GaReZn4 (F-43m, no. 216) by DFT-LDA -> density of states within about 0.2 eV of the Fermi level 0.632 states/eV per atom
CdHgSTe (P4/mmm, no. 123) by r2SCAN meta-GGA -> density of states within about 0.2 eV of the Fermi level 0.212 states/eV per atom, mean Fermi velocity 8.173 10⁵ m/s
RuCo (P3m1) by revPBE -> density of states within about 0.2 eV of the Fermi level 1.057 states/eV per atom, spin polarisation near the Fermi level -2.97 %, largest spin moment on one atom 1.451 μB
titanium(II) chloride (P-3m1, no. 164) by rVV10 -> density of states within about 0.2 eV of the Fermi level 0.762 states/eV per atom, mean Fermi velocity 2.850 10⁵ m/s, spin polarisation near the Fermi level 13.91 %, largest spin moment on one atom 0.230 μB
GeMo (P213, no. 198), (001)-plane biaxial strain: +2%, cell clamped out of plane by DFT (PBEsol) -> density of states within about 0.2 eV of the Fermi level 0.768 states/eV per atom, energy relative to the unstrained cell 17.58 meV/atom, mean in-plane stress, positive in tension 8.825 GPa
molybdenum, relaxed from bcc by DFT (PBE) -> density of states within about 0.2 eV of the Fermi level 0.627 states/eV per atom, mean Fermi velocity 7.723 10⁵ m/s
In3N4Y (Pm-3m, no. 221) by DFT (PBE) (remark: doubtful) -> density of states within about 0.2 eV of the Fermi level 0.025 states/eV per atom
B2 nickel monoaluminide, keeping the IrAl lattice by DFT (PBEsol) -> density of states within about 0.2 eV of the Fermi level 0.468 states/eV per atom, mean Fermi velocity 6.564 10⁵ m/s, shear modulus (Hill average) 50.28 GPa, Young's modulus (Hill average) 127.8 GPa, elastic constant C11 127.0 GPa, elastic constant C12 76.11 GPa [experimental value: unstrained NiAl (Pm-3m): shear modulus 76 GPa, Young's modulus 195 GPa (single crystal, scanning acoustic microscopy and depth-sensing indentation), C11 212 GPa, C12 137 GPa]
MnP-type NiSi (Pnma) by DFT-LDA -> density of states within about 0.2 eV of the Fermi level 0.248 states/eV per atom
molybdenum monophosphide (P-6m2, no. 187), (10-10) biaxial strain, ε = -1% by DFT (PBEsol) -> density of states within about 0.2 eV of the Fermi level 0.408 states/eV per atom, mean Fermi velocity 6.001 10⁵ m/s
AgZr3 (Pm-3m, no. 221), (001) biaxial strain, ε = -1% by r2SCAN meta-GGA -> density of states within about 0.2 eV of the Fermi level 1.321 states/eV per atom, mean Fermi velocity 2.702 10⁵ m/s, energy relative to the unstrained cell 1.620 meV/atom, mean in-plane stress, positive in tension -1.156 GPa
FeB-type YNi (Pnma), +1.5% biaxial strain in the (100) plane by DFT (PBEsol) -> density of states within about 0.2 eV of the Fermi level 0.755 states/eV per atom, energy relative to the unstrained cell 2.952 meV/atom, mean in-plane stress, positive in tension 1.588 GPa
fluorite-type cobalt disilicide (Fm-3m, no. 225) by revPBE -> density of states within about 0.2 eV of the Fermi level 0.354 states/eV per atom, mean Fermi velocity 7.357 10⁵ m/s
In3AlP4 (I-42m), on the lattice of In3AlSe4 by DFT-LDA -> density of states within about 0.2 eV of the Fermi level 0.871 states/eV per atom
GeSi4Sn3 (Cm, no. 8), +1% uniaxial deformation along [100] by vdW-DF-cx -> density of states within about 0.2 eV of the Fermi level 0.030 states/eV per atom
hcp metallic silver (P63/mmc, no. 194) by DFT (PBE) -> density of states within about 0.2 eV of the Fermi level 0.284 states/eV per atom, mean Fermi velocity 13.48 10⁵ m/s, energy relative to the fcc structure 4.27 meV/atom
HgMnNi2 (Fm-3m, no. 225) by r2SCAN meta-GGA -> density of states within about 0.2 eV of the Fermi level 0.366 states/eV per atom, mean Fermi velocity 6.248 10⁵ m/s, spin polarisation near the Fermi level -8.42 %, largest spin moment on one atom 3.959 μB
Nb2ReTa (P2/m, no. 10), keeping the Nb2VRe lattice by BLYP -> density of states within about 0.2 eV of the Fermi level 0.578 states/eV per atom, mean Fermi velocity 6.627 10⁵ m/s
HfMoN2 (P3m1, no. 156), keeping the TiMoN2 lattice by DFT (PBE) -> density of states within about 0.2 eV of the Fermi level 0.357 states/eV per atom, mean Fermi velocity 2.483 10⁵ m/s
GePt2Si (Pmc21, no. 26), -1.2% uniaxial deformation along [001] by DFT (PBE) -> density of states within about 0.2 eV of the Fermi level 0.238 states/eV per atom
HfO6Pb2Ru (P4/mmm, no. 123) by AM05 -> density of states within about 0.2 eV of the Fermi level 0.374 states/eV per atom, spin polarisation near the Fermi level -9.41 %, largest spin moment on one atom 1.076 μB
Ag5CuSn2 (Pmm2), -3% uniaxial strain along [100] by PBE+D3(BJ) -> density of states within about 0.2 eV of the Fermi level 0.276 states/eV per atom
FeRe5Sn2 (Amm2, no. 38), pressure: 15 GPa by DFT (PBE) -> density of states within about 0.2 eV of the Fermi level 0.840 states/eV per atom, spin polarisation near the Fermi level -5.70 %, largest spin moment on one atom 2.092 μB
Hf3Mo3Sn2 (R32, no. 155), (11-20)-plane biaxial strain: +2.4%, cell clamped out of plane by MS2 -> density of states within about 0.2 eV of the Fermi level 0.997 states/eV per atom